1. Sr2TiSnO6 in P4/mmm, on the lattice of Ba2TiSnO6: DFT (PBEsol) (remark: doubtful) reciprocal of the direction-averaged inverse hole effective mass 1.113 m_0
2. TiNbSi4 in F222, -1.5% biaxial strain in the (001) plane: DFT (PBEsol) mean atomic volume 13.7 Å³ per atom
3. rhombohedral HgB2TiO6 in R-3, (0001)-plane biaxial strain: +0.75%: DFT (PBE) mean atomic volume 10.9 Å³ per atom
4. rhombohedral BiRuLa2O6 in R3, at p = 5 GPa: HSE06 hybrid DFT calculated E_gap 0.00 eV
5. O3-NaScO2, uniaxially strained by -2.4% along [0001]: DFT (PBE) mean atomic volume 11.8 Å³ per atom [observed: unstrained NaScO2 (R-3m): volume 11.77 Å³/atom (diffraction)]
6. Cs2FeO2 in Ibam: PBE+U mean atomic volume 24.6 Å³ per atom
7. hexagonal NbMoN2 in P-6m2: DFT (PBE) (remark: without LO-TO splitting) top zone-centre optical mode 582 cm-1
8. geversite (platinum diantimonide), +3% biaxial (001) strain at constant perpendicular cell length: r2SCAN meta-GGA density of states within about 0.4 eV of the Fermi energy 0.192 states/eV per atom, energy relative to the unstrained structure 35.06 meV atom⁻¹, ⟨σ∥⟩ (tension positive) 7.464 GPa
9. tetragonal Na2Mg2CS in P4mm: PET-MAD-S 1.6 (machine-learned potential) bulk modulus B 45 GPa
10. LuGaPAs in Pmm2, +0.8% biaxial strain in the (010) plane: DFT (PBE) energy relative to the unstrained structure 1.137 meV atom⁻¹, ⟨σ∥⟩ (tension positive) 0.838 GPa
11. HfZrN2 in P-6m2, -3.6% biaxial strain in the (0001) plane, other dimensions held: PET-MAD-S 1.6 (machine-learned potential) min. optical phonon freq. at Γ (imag. as negative) 178.2 cm-1
12. GeBi2Te4 in I-4m2: PW91 ΔHf -0.06 eV atom⁻¹ [observed: GeBi2Te4 (R-3m): formation enthalpy -114 kJ/mol]
13. rhombohedral Hf4S7Se in R3m: HSEsol calculated E_gap 1.22 eV
14. rhombohedral Mg4TlSb in R-3m: PET-OMAD-S (machine-learned potential) stiffness matrix element C44 27.34 GPa, Poisson's ratio from the Hill-averaged bulk and shear moduli 0.248, vL (polycrystal) 4.088 km s⁻¹, isotropic aggregate VS 2.367 km s⁻¹, Debye temperature ΘD from the average sound velocity 265.1 K
15. L11 PtAg in R-3m: DFT (PBE) density of states within about 0.2 eV of the Fermi energy 0.414 states/eV per atom, Fermi-surface average of vF 8.175 10⁵ m/s
16. Si3H, sheet, +1% equibiaxial in-plane strain: DFT-LDA energy relative to the unstrained structure 1.876 meV atom⁻¹, avg. in-plane σ2D (tension > 0) 2.144 N/m
17. trigonal MgCd3S2Se2 in P3m1: PET-MAD-S 1.6 (machine-learned potential) (remark: without LO-TO splitting) top zone-centre optical mode 359 cm-1
18. monoclinic B4N3P in Cm: TPSS calculated Eg (direct) 2.211 eV
19. trigonal La2BiAl3O9 in P-3m1: PBE0 calculated Eg (direct) 5.157 eV
20. monoclinic ZrNbMo2N4 in P2/m: DFT (PBE) (remark: doubtful: it includes the strain energy of another functional's geometry) ΔHf -0.76 eV atom⁻¹
21. Pb2GeSn in R3m: SCAN (remark: doubtful: it includes the strain energy of another functional's geometry) ΔHf 0.15 eV atom⁻¹
22. orthorhombic BaSrCoNiO5 in Pmmm, (100)-plane biaxial strain: -1.5%: SevenNet-l3i5 (machine-learned potential) energy relative to the unstrained structure 3.429 meV atom⁻¹, ⟨σ∥⟩ (tension positive) -2.793 GPa
23. PtPdSe2S2, sheet, -0.8% biaxial strain in its plane: PET-MAD-S 1.6 (machine-learned potential) energy relative to the unstrained structure 1.478 meV atom⁻¹, avg. in-plane σ2D (tension > 0) -1.115 N/m
24. orthorhombic RhCo in Imma: RPBE (remark: doubtful: it includes the strain energy of another functional's geometry) energy relative to the R-3m ordering 5.066 meV atom⁻¹
25. IrNi3GeSi3 in Pm: DFT (PBEsol) density of states within about 0.2 eV of the Fermi energy 0.278 states/eV per atom
26. tetragonal InLiO in P4/mmm: rSCAN density of states within about 0.4 eV of the Fermi energy 0.130 states/eV per atom
27. W3GeSi5 in Cm: r2SCAN meta-GGA cell parameter a 12.06 Å, lattice parameter b 4.571 Å, c 4.547 Å, density ρ 10.30 g/cm^3, average distance from each atom to its closest neighbor 2.592 Å, angle between the a and c axes of the conventional cell 100.5 deg
28. cubic LaYTi2O6 in Fm-3m: DFT (PBEsol) density of states within about 0.2 eV of the Fermi energy 0.386 states/eV per atom
29. monoclinic Cd3ZnS2Se2 in Pm, (001)-plane biaxial strain: -1.2%: HSE06@PBE calculated E_gap 1.78 eV
30. hexagonal Mg2PCl in P-6m2: DFT (PBEsol) (remark: doubtful) reciprocal of the direction-averaged inverse hole effective mass 0.623 m_0
31. 51R-SiC in R3m, -0.8% biaxial strain in the (0001) plane: DFT (PBE) mean atomic volume 10.3 Å³ per atom [observed: unstrained SiC (51-layer polytype, R3m): volume 10.34 Å³/atom (diffraction)]
32. Cd2SSe in P63mc: PBEsol0 calculated Eg (direct) 2.048 eV